Simulation summary

Experiment gives Ba2BiO6Ta (R-3) a band gap of 3.2 eV (film, 40 nm, optical absorption). Within HSE06@PBE, monoclinic Ba2BiO6Ta is found to have a calculated smallest valence-to-conduction band gap at the same k-point of 3.754 eV. Within HSE06@PBE, the Ge3STe2(010) surface (Cm, no. 8) (thickness t = 6.1 Å) is found to have a calculated smallest valence-to-conduction band gap at the same k-point of 1.014 eV. Within HSEsol, the PbS3Sn2(10-10) surface (P-3m1, no. 164) (thickness t = 14.5 Å) is found to have a calculated smallest valence-to-conduction band gap at the same k-point of 1.171 eV. Within PBE+D3(BJ), a 2D sheet of ordered BiSbS1.5Te1.5 (Cm, no. 8) (1L) is found to have a calculated smallest valence-to-conduction band gap at the same k-point of 1.036 eV.